Formula, Symmetry, Method, Remark, Result, experiment
delta-SnAu, P63/mmc, PET-OMat-S (machine-learned potential), -, volume 24 Å³ per atom, volume = 22.35 Å³/atom (diffraction)
monoclinic GaSc4N5, C2/m, GGA-PBEsol, without LO-TO splitting, highest zone-center phonon frequency 619 cm⁻¹, -